Simulation summary

When hexagonal diamond Si (P63/mmc) (+4.5% biaxial strain in the (0001) plane) is calculated with optB86b-vdW, the softest optical mode frequency at q = 0 (negative if unstable) is 96.92 cm-1.

We ran DFT-PBE on Co1 Ge1 Ni1 Si1 (P4mm) and found that its average electron speed at the Fermi level is 3.607 10⁵ m/s.

When Ni7Au (Fm-3m) is calculated with MACE-MPA-0 (machine-learned potential), the formation enthalpy is 0.09 eV per atom.

Experimentally, In0.75Ga0.25P (P63mc) has a band gap of 1.6 eV (nanostructure, 10 K, photoluminescence assigned to band-to-band emission). When ordered In0.75Ga0.25P (P-43m) (under biaxial strain of +2.4% in the (111) plane) is calculated with HSE06@PBE, the computed Eg is 0.91 eV.

In experiments on CsH (Fm-3m), the band gap is 4.4 eV (at zero pressure). When rock salt CsH is calculated with GW (G0W0@PBE), the computed smallest valence-to-conduction band gap at the same k-point is 4.185 eV.

When ordered YIn0.5Ga0.5S3 (P-6m2) is calculated with DFT (LDA) (remark: without LO-TO splitting), the highest optical phonon frequency at Γ is 369 cm-1.

When Co3 Fe5 Pt2 (P4/mmm) (under biaxial strain of -1% in the (001) plane) is calculated with DFT-PBEsol, the cell volume per atom is 11.9 Å³ per atom.

We ran PBE+D3(BJ) on Al1 As4 B3 (Imm2) and found that its cell volume per atom is 19.0 Å³ per atom.

When Cr1 La2 O7 Zn2 (P-421m) is calculated with DFT (r2SCAN), the net magnetic moment μ is 0.17 Bohr magnetons per atom.

We ran DFT (r2SCAN) on Al2 O6 Pb1 Zr1 (I-42m) and found that its electron band mass is 0.97 m_e.

We ran PET-MAD-S 1.6 (machine-learned potential) on Cu6SnMoS8 (Pm) and found that its cell volume per atom is 18.8 Å³ per atom.

When Ni4Mg3Si3 (Pm) is calculated with DFT-PBEsol, the DOS near EF (about ±0.2 eV) is 0.269 states/eV per atom.